According to DFT-PBEsol, TiZr₂Ba₃O₉ (space group P4/mmm) (+1% uniaxial strain along [110], other dimensions held) has an energy relative to the unstrained structure of 1.209 meV per atom and a uniaxial normal stress (compression negative) of 2.917 GPa.
At the DFT-PBE level, rock-salt SnTe (space group Fm-3m) shows a Hill-averaged shear modulus G_H of 26.73 GPa, a VRH Young's modulus of 66.32 GPa, an elastic stiffness constant C11 of 118.7 GPa, an elastic stiffness constant C12 of 4.63 GPa, an elastic stiffness constant C44 of 15.21 GPa and a Hill-averaged Poisson ratio of 0.241. In the lab, it shows a shear modulus of 19.7 GPa (ultrasonic pulse echo), a Young's modulus of 51.2 GPa (ultrasonic pulse echo), a C11 of 112.5 GPa (298 K), a C12 of 2.1 GPa (cubic, 293 K), a C44 of 11.72 GPa (298 K) and a Poisson's ratio of 0.3 (ultrasonic pulse echo).
At the rSCAN level, CrHfNO (space group R3m) shows a density of electronic states g(E) within roughly 0.2 eV on either side of the Fermi level of 0.365 states/eV per atom, a mean Fermi velocity ⟨v_F⟩ of 2.950 10⁵ m/s, a DOS spin polarization near E_F of -98.13 % and a largest local magnetic moment (spin contribution) of 1.309 Bohr magnetons.
According to DFT-PBEsol, Zn7S4Se3 (space group R3m) has a theoretical minimum direct band gap of 1.395 eV.
At the DFT (LDA) level, MgO (magnesium monoxide) shows a Hill-averaged shear modulus G_H of 136.6 GPa, a VRH Young's modulus of 324.4 GPa, an elastic stiffness constant C11 of 327.4 GPa, an elastic stiffness constant C12 of 95.67 GPa and an elastic stiffness constant C44 of 152.5 GPa. Measurements on it find a shear modulus of 129 GPa, a Young's modulus of 310 GPa (ceramic, 298 K), a C11 of 293 GPa (single crystal), a C12 of 95 GPa (cubic, single crystal, 298 K) and a C44 of 148 GPa (periclase, single crystal, 298 K).
At the rev-vdW-DF2 level, 2H-tungsten(IV) selenide (space group P6₃/mmc) shows a volume of 21.0 Å3/atom. Experimentally, WSe2 (P63/mmc) has a volume of 20.15 Å³/atom (diffraction).
According to DFT (r2SCAN), TiSiC₂ (space group P3m1) (-2% uniaxial strain along [0001]) has an orientationally averaged electronic relative permittivity ε_r,∞ of 11.19 and an orientationally averaged refractive index in the long-wavelength limit of 3.346.
According to DFT-PBE, Nb₂ZrHf₂N₅ (space group R3̄m) (+1% biaxial strain in the (0001) plane) has a volume of 11.5 Å3/atom.
According to PET-OMat-S (machine-learned potential), cubic ceric oxide has a lowest optical phonon frequency at Γ (imaginary shown as negative) of 261.7 cm^-1.
At the PBE+D3(BJ) level, Li₂As₃ (space group C2/m) (remark: doubtful) shows an effective mass of electrons of 0.25 mₑ.
At the SevenNet-l3i5 (machine-learned potential) level, Cd₂SeTe (space group R3m) shows a lowest optical phonon frequency at Γ (imaginary shown as negative) of 29.37 cm^-1.
At the DFT (LDA) level, NiCoB (space group Fmmm) (at 16 GPa) shows a density of electronic states g(E) within roughly 0.2 eV on either side of the Fermi level of 0.748 states/eV per atom, a DOS spin polarization near E_F of -13.79 % and a largest local magnetic moment (spin contribution) of 0.567 Bohr magnetons.
According to DFT (LDA), Hf3ZrS8 (space group P-4m2) has a theoretical minimum direct band gap of 0.486 eV.
According to DFT-PBE, GeTi₂O₆ (space group C2) has a Hill-averaged shear modulus G_H of 15.42 GPa, a VRH Young's modulus of 32.35 GPa, a Hill-averaged Poisson ratio of 0.049, an aggregate compressional wave velocity V_P of 3.488 km s⁻¹ and a transverse elastic wave velocity in the polycrystal of 2.402 km s⁻¹.
At the DFT-PBEsol level, Sn₃Ge₇ (space group R3m) (+2.25% biaxial strain in the (0001) plane) shows a volume of 27.8 Å3/atom.
According to PBE+rVV10L, monoclinic HfO2 (space group P21/c) has a theoretical minimum direct band gap of 4.071 eV. As measured, it has a smallest direct gap of 5.61 eV (monoclinic, powder, 300 K, diffuse reflectance).